cubic GeSiO4 (space group F-43m, no. 216) | B3LYP | computed band gap: 6.29 eV
TaWS4 (space group Cm) | PBE+D3(BJ) | computed band gap: 0.00 eV
hexagonal SnZnSc2O6 (space group P-6m2, no. 187) | PBE | formation energy: -2.28 eV/atom
orthorhombic MoW (space group Cmmm, no. 65) | PBEsol | density of states within about 0.2 eV of the Fermi level: 0.536 states/eV per atom | mean Fermi velocity: 7.745 10⁵ m/s
orthorhombic MoHfV2O8 (space group Cmmm, no. 65) | PBEsol | net magnetic moment: 0.33 μB/atom
rhombohedral GaAgNi8Zr2 (space group R3m, no. 160), (0001) biaxial strain, ε = -1% | PBE | density of states within about 0.4 eV of the Fermi level: 0.761 states/eV per atom | energy relative to the unstrained cell: 2.666 meV/atom | mean in-plane stress, positive in tension: -3.158 GPa
IrPt (space group R-3m), -1.5% biaxial strain in the (10-10) plane | r2SCAN | volume: 14.6 Å³/atom
monoclinic yttrium niobate (space group P2_1/c, no. 14), +2.4% biaxial (001) strain at constant perpendicular cell length | r2SCAN | energy relative to the unstrained cell: 16.89 meV/atom | mean in-plane stress, positive in tension: 8.563 GPa
orthorhombic Ni2FeDy2B6 (space group Cmmm, no. 65) | PBE | formation energy: -0.52 eV/atom
tetragonal NiMnNa2O4 (space group I-4m2, no. 119) | PBEsol | lattice constant a: 4.287 Å | lattice constant c: 8.521 Å | density: 4.742 g/cm³ | mean distance to the nearest neighbour: 1.935 Å | shortest distance from Ni to its first shell of neighbours: 1.869 Å | longest distance from Ni to its first shell of neighbours: 1.869 Å
Ir2PtPdSi4 (space group Pm), +1.6% biaxial strain in the (001) plane | PBEsol | computed band gap: 0.00 eV
monoclinic Si7C6Ge (space group Cm, no. 8) | PBEsol | density of states within about 0.4 eV of the Fermi level: 0.162 states/eV per atom
orthorhombic sodium nitrite (space group Imm2, no. 44) | HSE06@PBE | computed smallest direct gap: 4.582 eV; vs experimental value: optical gap = 3.14 eV (293.15 K, optical absorption edge)
rhombohedral FeCrSr3O6 (space group R-3c, no. 167) | PBE+U | largest spin moment on one atom: 4.230 μB
Sr2CuO2Br2 (space group I4/mmm), +2.25% uniaxial strain along [001] | r²SCAN+D3(BJ) | mean transverse strain: -0.272 %
hexagonal WNbS2Se2 (space group P-6m2, no. 187), (0001) biaxial strain, ε = +2% | r²SCAN+rVV10 | density of states within about 0.2 eV of the Fermi level: 0.500 states/eV per atom
La2Cu2Mg (space group P4/mbm) | PBE+D3 | formation energy: -0.13 eV/atom
tetragonal hafnium orthosilicate (space group P-4m2, no. 115) | SevenNet-l3i5+D3(BJ) (machine-learned potential) | formation energy: -2.72 eV/atom; vs experimental value: HfSiO4 (I41/amd): formation enthalpy = -2050 kJ/mol (powder, 298 K, drop solution calorimetry)
rhombohedral AuSbSSe (space group R3m, no. 160), external pressure of 1 GPa | PBEsol (remark: doubtful: the gap is so narrow that the bands may be inverted) | hole mass (harmonic mean over directions): 0.454 m_e
monoclinic B6N5P (space group Cm, no. 8), (010) biaxial strain, ε = -1% | HSE06@PBE | computed smallest direct gap: 3.206 eV
LaPIn2O6 (space group P-3m1) | MACE-MPA-0+D3(BJ) (machine-learned potential) | shear modulus (Hill average): 38.79 GPa | Young's modulus (Hill average): 105.4 GPa | elastic constant C11: 187.1 GPa | elastic constant C12: 130.2 GPa | elastic constant C13: 85.84 GPa | elastic constant C33: 156.9 GPa
tetragonal NiCdCs2F6 (space group P4/mmm, no. 123) | PBE+U | net magnetic moment: 0.00 μB/atom
TaNbC (space group P-3m1), -0.75% biaxial strain in the (11-20) plane | optB86b-vdW | computed band gap: 0.00 eV
BiGe2SbS5, sheet, +0.75% biaxial strain in its plane | PET-OMat-S (machine-learned potential) | energy relative to the unstrained cell: 0.778 meV/atom | mean in-plane stress, positive in tension: 1.106 N/m
orthorhombic RuTiO4 (space group Cmmm, no. 65), (100) biaxial strain, ε = -1.5% | PBE | net magnetic moment: 0.21 μB/atom
orthorhombic IrRu (space group Cmmm, no. 65) | revPBE | net magnetic moment: 0.43 μB/atom
orthorhombic HfSc2SrO6 (space group Imm2, no. 44), (001) biaxial strain, ε = -1.5% | PBEsol | longest distance from Hf to its first shell of neighbours: 2.076 Å | strain normal to the (001) plane: 1.095 %
tetragonal NbFeCa2O6 (space group P4/mmm, no. 123) | WC | net magnetic moment: 0.36 μB/atom
potassium iodide, ultrathin sheet | LDA | formation energy: -1.77 eV/atom
tetragonal lithium metathioborate (space group I-42d, no. 122) | PBE | formation energy: -0.81 eV/atom
B2 OsHf | SCAN | volume: 16.6 Å³/atom; vs experimental value: volume = 16.99 Å³/atom (diffraction)
orthorhombic Al3GaN4 (space group Pmm2, no. 25) | PET-MAD-S 1.6 (machine-learned potential) | volume: 10.7 Å³/atom